Calculated properties

Calculations on MgLaFe2Sb2 [P-3m1] with PBEsol (remark: doubtful) yield a volume of 20.0 Å³/atom. With PET-OMat-S (machine-learned potential), we obtain for CuAl3As2Te2 [P-4m2] a volume of 25.7 Å³/atom. Calculations on NiCuAl4 [C2/m] with BEEF-vdW yield a volume of 14.1 Å³/atom. Calculations on NbAu [P4/mmm] (+2% biaxial strain parallel to (001)) with LDA yield a volume of 16.8 Å³/atom. Calculations on NiAu2 [C2/m] (pressure: 16 GPa) with HSE06 (remark: doubtful: the cell isn't fully relaxed) yield a volume of 14.5 Å³/atom. Calculations on RhNiCu2Al4 [Immm] with r²SCAN yield a volume of 12.7 Å³/atom. Calculations on HfGeO4 [P2_1/c] with MACE-MPA-0 (machine-learned potential) yield a volume of 11.1 Å³/atom. In experiments on HfGeO4 (I41/a), the volume is 10.34 Å³/atom (diffraction). Calculations on TiPd3 [Pmmn] with PBEsol yield a volume of 14.6 Å³/atom. As measured, TiPd3 (Pm-3m) has a volume of 13.94 Å³/atom (diffraction). With PBEsol, we obtain for Ag3HfF7 [Cm] a volume of 14.3 Å³/atom. Calculations on Sc3PtMn2 [P4/mmm] with MACE-MPA-0 (machine-learned potential) yield a volume of 17.6 Å³/atom. With r²SCAN, we obtain for In4AlP5 [I-4m2] a volume of 24.6 Å³/atom. Calculations on AgZn5 [Cmmm] (-2.25% strain applied along the [010] axis) with PBEsol yield a volume of 14.3 Å³/atom. Calculations on RhCu7 [Fm-3m] (+2% biaxial strain parallel to (001)) with LDA yield a volume of 11.4 Å³/atom. With SevenNet-l3i5 (machine-learned potential), we obtain for Ga2Al5Sb7 [R3m] a volume of 30.1 Å³/atom. Calculations on Cu2InGaO4 [P-6m2] with HSE06 yield a volume of 12.3 Å³/atom. Calculations on Nb4Ru2NiAl9 [P4mm] with PBEsol yield a volume of 15.0 Å³/atom.